First-principles data

crystal, space group, case, theory, calculated lowest direct band-gap energy E_dir [eV], expt.
HfSnO4, I41/a, -, mBJ, 4.740, -
Os₂P₂NF, Pc, -, HSE06@PBE, 1.153, -
titanium dioxide, P4₂/nmc, -, GW (G0W0@PBE), 3.869, "TiO2 (anatase, I41/amd): smallest direct gap = 3.98 eV (experiment quoted from earlier work)"
Rb₃Cl₂I, P6̄m2, fixed K₃Cl₂I cell, GW (G0W0@PBE), 5.849, -
GaAl₄P₃As₂, Imm2, "(001) biaxial strain, ε = +2%", GGA-PBE, 1.480, -
LaAlO3, P3m1, on the lattice of LaScO3, r2SCAN+rVV10, 2.675, "unstrained LaAlO3 (rhombohedral perovskite, R-3c): band gap = 5.5 eV (single crystal, 300 K, VUV optical absorption)"
K₂AgGaF₆, Fm3̄m, -, HSE06@PBE, 4.120, -
2H-SiC, P63mc, +1.2% biaxial strain in the (10-10) plane, GW (G0W0@PBE), 4.928, "unstrained SiC (cubic, F-43m): smallest direct gap = 6.0 eV (300 K)"